Computed values

Sc2HfN (C222_1) was studied in r²SCAN, where its mean atomic volume equals 18 Å³ per atom.
ZnAl2Te4 (I-4) was studied in HSE, where its calculated direct gap E_g^dir equals 2.57 eV.
Al2RuVO6 (P1) was studied in r²SCAN+U, where its heat of formation equals -2.6 eV per atom.
CoGa2TiO6 (Pnnm) was studied in r²SCAN+U, where its heat of formation equals -2.3 eV per atom.
Sb2Se2S (R-3m) was studied in r²SCAN+rVV10, where its calculated direct gap E_g^dir equals 0.12 eV. In experiments on Sb2Se2S (alloy, Pnma), the band gap is 1.25 eV (nanostructure, optical absorption).
Within r²SCAN, Ag2MgO2 (Ibam) is found to have a theoretical density of 5.18 g cm⁻³, an energy relative to the most stable decomposition products of 147 meV/atom and an E_coh of 3.76 eV per atom.
U4Co4AlGe (P-4) (element: H) was studied in r²SCAN, where its average binding energy per H atom in the voids equals 0.17 eV, its volumetric swelling on hydrogen uptake equals 11.0 %, its number of H atoms inserted per formula unit equals 4, its E_hull of the H-filled phase (that phase excluded from the hull) equals 200 meV/atom and its volume expansion per absorbed hydrogen atom equals 4.8 Å³.
CaZnSnN2 (P21/m) was studied in r²SCAN, where its magnetic moment equals 0.0 Bohr magnetons per atom.